We ran HISS on YCo2Zn intermetallic (space group R3m, #160) (remark: doubtful: it relaxed to a cell whose proportions differ from the given one's by over 8%) and found that its total magnetic moment per atom is 0.77 μB/atom.

When Rb3SbF6 (space group R3) is calculated with DFT-PBEsol, the orientationally averaged electronic relative permittivity ε_r,∞ is 2.318, the polarization-averaged long-wavelength refractive index is 1.523 and the birefringence Δn (n_e − n_o) is -0.026.

We ran DFT-r2SCAN on Ge5SSe3Te (space group R3m, #160) (+1% biaxial strain in the (0001) plane) (remark: without LO-TO splitting) and found that its top zone-centre optical mode is 247 cm⁻¹.

We ran HLE17 on CsYIn2I4Br2 (space group P1) and found that its calculated energy band gap is 2.69 eV.

We ran DFT-PBEsol on NbV2SiC4 (space group P3m1, #156) and found that its formation energy per atom is 0.10 eV/atom.

We ran DFT-r2SCAN on Rb2CdF6 (rubidium cadmium fluoride) (space group Fm-3m, #225) and found that its V/N is 17.6 Å³/atom.

We ran DFT-PBEsol on wurtzite InAs (space group P63mc) (+1% uniaxial strain along [11-20]) (remark: without LO-TO splitting) and found that its top zone-centre optical mode is 212 cm⁻¹. Experiment gives InAs (P63mc) a highest zone-centre phonon of 217.2 cm⁻¹ (nanostructure, 78 K, Raman scattering).

When Ba2MnTeO6 (space group Fm-3m, #225) is calculated with PBE0 (remark: not the ground state), the maximum local spin moment is 4.439 μB. Measurements on it find an ordered moment of 4.34 μB (for Mn, 2.1 K, neutron powder diffraction).

When C2V3Mo (space group P-3m1, #164) is calculated with PET-OMat-S (machine-learned potential), the V/N is 11.4 Å³/atom.

We ran DFT-r2SCAN on LaSc5O9 (lanthanum scandium oxide) (space group Cm, #8) (-1.6% uniaxial strain along [010]) (remark: without LO-TO splitting) and found that its top zone-centre optical mode is 682 cm⁻¹.

When Al4SiGe3O14 (space group R-3m) is calculated with DFT (LDA), the direction-averaged hole mass m_h (harmonic mean) is 1.117 m_0.

When Mg3ZnSi4As8 (space group P1, #1) is calculated with DFT (LDA), the direction-averaged hole mass m_h (harmonic mean) is 0.231 m_0.